First-principles data

formula  space group  case  method  remark  result  expt.
Au2Nb  P6/mmm  at 12 GPa  optB88-vdW  -  calculated E_g 0.0 eV  -
Zn5Cu  R32  -  SevenNet-l3i5 (machine-learned potential)  doubtful: it relaxed to a cell whose proportions differ from the given one's by over 8%  VRH shear modulus G 16.14 GPa; isotropic Young's modulus in the Voigt–Reuss–Hill (VRH) scheme 45.41 GPa; elastic tensor component C11 121.7 GPa; elastic tensor component C12 76.33 GPa; elastic tensor component C13 73.95 GPa; elastic tensor component C33 77.31 GPa  -
Sr2Cu2CdO2S2  I4/mmm  -  HISS  -  calculated E_g^dir 2.856 eV  -
Mg3Zn2SeTe4  R3m  -  DFT-PBEsol  -  minimum optical phonon frequency ω_min at the Γ point (imaginary modes negative) 23.63 cm⁻¹  -
SnZnCs2  Cmcm  -  SCAN  -  cell volume per atom 44 A^3/atom  -
ordered In0.4Al0.6As0.6Sb0.4  Imm2  -  DD-r2SCANH+SOC  -  calculated E_g^dir 1.009 eV  -
ordered Bi2S0.5Se2.5  C2/m  -  r2SCAN+D3(BJ)  doubtful: it includes the strain energy of another functional's geometry  formation energy from the elements -0.4 eV/atom  -
V2WZr  Fm-3m  -  DFT-PBEsol  -  θ_D from the mean sound velocity 256.2 K  -
cobalt distannide (CoSn2)  I4/mcm  -  PBEsol+DMFT  -  largest screened d-shell local moment in the paramagnetic phase 0.177 Bohr magnetons; largest instantaneous d-shell magnetic moment 1.392 Bohr magnetons; quasi-particle mass in units of the bare band mass 1.358  -
Al2BaTe4  Cccm  -  DFT-PBEsol  -  low-frequency dielectric constant 11  -
Ti2CS  R3m  on the lattice of Hf2CS  DFT-PBEsol  doubtful  electron-phonon resistivity at 300 K 57 μΩ-cm  unstrained Ti2CS (211 MAX phase, P63/mmc): resistivity = 52 μΩ cm (300 K)
Ga3AgAs2S2  P-4m2  on the lattice of AgGa3As2Se2  v2-sregTM  -  calculated E_g 0.3 eV  -
ordered YTlTe1.5S0.5  Cm  -  DFT (LDA)  -  effective mass of electrons 0.74 m0  -
AuHf4C2P  P-6m2  -  PET-OMat-S (machine-learned potential)  -  formation energy from the elements -1.0 eV/atom  -
ordered TiS0.25Se1.75  P3m1  -  DFT (LDA)  -  average DOS within approximately ±0.4 eV of the Fermi level 0.425 states/eV per atom  -
Y2SiSe  I4_1/amd  -  DFT-PBEsol  -  bulk modulus K 77 GPa  -
NiRuHfSc  F-43m  -  HISS+SOC  -  average DOS within approximately ±0.2 eV of the Fermi level 0.553 states/eV per atom; avg. Fermi velocity v_F 5.314 10⁵ m/s  -
SnCuAuMg  F-43m  -  PET-OMat-S (machine-learned potential)  -  formation energy from the elements -0.2 eV/atom  -
ordered Zn0.25Hg0.75S  I-42m  -  DFT-r2SCAN  -  minimum optical phonon frequency ω_min at the Γ point (imaginary modes negative) 25.49 cm⁻¹  -
AgKTe  P6_3/mmc  -  DFT-r2SCAN  -  cell volume per atom 32 A^3/atom  -
α-V2O5  Pmmn  -1.5% biaxial strain in the (100) plane  MACE-MPA-0+D3(BJ) (machine-learned potential)  -  E(ε) − E(0) 2.195 meV/atom; mean in-plane stress (negative in compression) -1.878 GPa  -
AlB2N3  P3m1  -  DFT-r2SCAN  -  lattice parameter along the a axis 2.752 Å; unit cell dimension c 6.763 Å; calculated density 3.392 g/cc; average nearest-neighbor distance 1.593 Å; shortest B–neighbor distance in the first coordination shell 1.522 Å; first-shell B bond distance (max.) 1.677 Å  -
ZnSiPSb  Cc  -  DFT-PBEsol  -  cell volume per atom 22 A^3/atom  -
TlCaSbBr2F4  C2  -  DFT-r2SCAN  -  calculated E_g 3.3 eV  -
Al3Ni2La  P6/mmm  -  PET-OMAD-S (machine-learned potential)  without LO-TO splitting  maximum zone-center phonon frequency (no LO-TO splitting) 419 cm⁻¹  -
Sn3AgBa  I4mm  on the lattice of BaCuSn3  DFT-HSE06  -  calculated E_g 0.0 eV  -
NbOsP  F-43m  -  DFT-r2SCAN  -  effective mass of electrons 0.28 m0  -
marcasite-type ruthenium diarsenide  -  +2% uniaxial strain along [001]  DFT-PBEsol  -  calculated E_g 0.4 eV  unstrained RuAs2 (Pnnm): band gap = 0.69 eV (powder, temperature-dependent resistivity)
Li3VTe4  P-43m  -  HISS  -  effective mass of electrons 2.18 m0  -
Ir2SrAs2  I4/mmm  -  TPSS  -  average DOS within approximately ±0.2 eV of the Fermi level 0.423 states/eV per atom  -
Zr6Ge2Al  P-62m  -  DFT-PBEsol  -  bulk modulus K 119 GPa  -
AuKRbAs  Ama2  -  DD-RSH-CAM  -  calculated E_g 2.1 eV  -